GAM gives SnSe₂ (space group I4̄2d) a volume of 36 Å³ per atom. Measurements on SnSe2 (P-3m1) find a volume of 25.64 Å³/atom (diffraction). optB88-vdW gives SnPb₃Te₄ (space group R3̄m) a volume of 35 Å³ per atom. AM05 predicts that Co₅WTi₄ (space group P4/mmm) (remark: doubtful) has a magnetic moment of 0.0 μB per atom. DFT (PBEsol) predicts that AuAgY₂Sr₂Se₆ (space group Amm2) has a mean electronic relative permittivity of 8.286 and a long-wavelength refractive index (mean over directions) of 2.878. HSE06 hybrid DFT gives ZnCu₂Sr₂O₂Se₂ (space group I4/mmm) a calculated band gap of 1.9 eV. In experiments on it, the band gap is 2.16 eV (powder, diffuse reflectance). vdW-DF3-opt2 gives AlWS₄ (space group C2/m) a volume of 18 Å³ per atom. PET-OMat-S (machine-learned potential) predicts that Ti6CuRu2Zn3 (space group Cmmm) has a volume of 15 Å³ per atom. r2SCAN meta-GGA gives CdMgS₂ (space group R3m) (uniaxially strained by +1% along [0001]) a lattice constant a of 4.068 Å, a lattice constant c of 20.16 Å, a density of 3.462 g/cm³, a mean distance to the nearest neighbour of 2.476 Å, a shortest distance from Mg to its first shell of neighbours of 2.450 Å and a longest distance from Mg to its first shell of neighbours of 2.470 Å. HSE06 hybrid DFT gives Sc₂SeS (space group R3̄m) a calculated band gap of 0.0 eV. r2SCAN meta-GGA predicts that Al₂In₂NSb₃ (space group Amm2) has a formation energy of -0.1 eV per atom. LAK gives GaIr₂Ti (space group I4/mmm) a density of states within about 0.2 eV of the Fermi level of 0.229 states/eV per atom and a mean Fermi velocity of 8.018 10⁵ m/s. HSE06 hybrid DFT predicts that CdAg₂SiTe₄ (space group I4̄2m) has a formation energy of -0.3 eV per atom. MACE-MPA-0 (machine-learned potential) gives TlCoSi (space group P2₁/m) a shear modulus (Hill average) of 19.93 GPa, a Young's modulus (Hill average) of 53.59 GPa, a Poisson's ratio (Hill average) of 0.345, a longitudinal speed of sound in a polycrystal of 3.009 km/s, a transverse speed of sound in a polycrystal of 1.464 km/s and an elastic Debye temperature of 189.2 K. HSE06 hybrid DFT predicts that BiAuCa (space group P6₃mc) (keeping the CaAuSb lattice) has a density of states within about 0.2 eV of the Fermi level of 0.030 states/eV per atom. HSE06 hybrid DFT predicts that La₂Gd₂O₃N (space group Pm) has a formation energy of -2.6 eV per atom. GW (G0W0@r2SCAN) gives GaAl3P2As2 (space group Pmm2) a calculated smallest direct gap of 2.209 eV. HSE06 hybrid DFT predicts that Ta4ZrNbW2Co4 (space group Amm2) has a density of states within about 0.4 eV of the Fermi level of 0.637 states/eV per atom. N12 predicts that Hg₂Ge₂Bi₃As (space group C2) has a density of states within about 0.2 eV of the Fermi level of 0.196 states/eV per atom. PET-OMAD-S (machine-learned potential) gives PtBaS (space group P6₃/mmc) an elastic constant C44 of 31.50 GPa, a Poisson's ratio (Hill average) of 0.298, a longitudinal speed of sound in a polycrystal of 3.832 km/s, a transverse speed of sound in a polycrystal of 2.054 km/s and an elastic Debye temperature of 240.6 K. r2SCAN meta-GGA gives AlZn₂Cu₃ (space group Cmmm) a density of 7.672 g/cm³, a mean distance to the nearest neighbour of 2.534 Å, a lattice constant a of 4.148 Å, a lattice constant b of 12.44 Å and a mean distance from the Cu site to its first shell of neighbours of 2.615 Å. r2SCAN meta-GGA gives RhPd₃ (space group Pm3̄m) a density of 12.00 g/cm³, a mean distance to the nearest neighbour of 2.743 Å, a lattice constant a of 3.880 Å and a mean distance from the Rh site to its 12 nearest neighbours of 2.743 Å. MACE-MPA-0 (machine-learned potential) predicts that AgLi₂NaI₄ (space group I4̄2m) (-4.5% strain along [110], no Poisson relaxation) has an energy relative to the unstrained cell of 4.608 meV/atom and a uniaxial stress, positive in tension of -0.902 GPa. DFT (PBEsol) gives Mg₃BeSe₂Te₂ (space group Pmm2) a lowest optical phonon at the zone centre (negative if imaginary) of 36.09 cm⁻¹, a mean electronic relative permittivity of 5.712 and a long-wavelength refractive index (mean over directions) of 2.390. r2SCAN meta-GGA gives SnLiH (space group P2₁/m) a mean distance from the Li site to its 3 nearest neighbours of 2.209 Å. MACE-MPA-0 (machine-learned potential) gives Al₃NiCoTi (space group I4/mmm) a shear modulus (Hill average) of 83.39 GPa, a Young's modulus (Hill average) of 212.4 GPa, a highest zone-centre vibration of the computed cell of 347.4 cm⁻¹, an energy of mixing from TiNi2Al3 and TiCo2Al3 in the P4/mmm structure of 10.04 meV/atom, a Poisson's ratio (Hill average) of 0.274 and a longitudinal speed of sound in a polycrystal of 7.205 km/s. r2SCAN meta-GGA predicts that CdCa₂AsSb (space group Cmc2₁) has an electron effective mass of 0.16 electron masses. HISS gives Ti2Rh4SiGe (space group Cmmm) a volume of 14 Å³ per atom. DFT (PBEsol) predicts that half-Heusler NiLuSb (under 2 GPa) has a lattice constant a of 6.147 Å, a density of 10.16 g/cm³, a mean distance to the nearest neighbour of 2.662 Å, a shortest distance from Lu to its first shell of neighbours of 2.662 Å, a longest distance from Lu to its first shell of neighbours of 2.662 Å and a change in volume of -1.774 %. Experimentally, NiLuSb (F-43m) at ambient pressure has a = 6.226 Å (295 K, powder X-ray diffraction). HLE16 gives AgCuSe₄O₁₀ (space group P1̄) a largest spin moment on one atom of 0.007 μB. HSE06 hybrid DFT predicts that ZnCdMgS₃ (space group R3m) has a calculated band gap of 2.9 eV. rVV10 predicts that GaAl3N3P (space group P3m1) (remark: without LO-TO splitting) has a highest zone-center phonon of 767 cm⁻¹. rMS-RPBEl gives PbNiRhCd (space group F4̄3m) a density of states within about 0.2 eV of the Fermi level of 0.839 states/eV per atom and a mean Fermi velocity of 4.156 10⁵ m/s.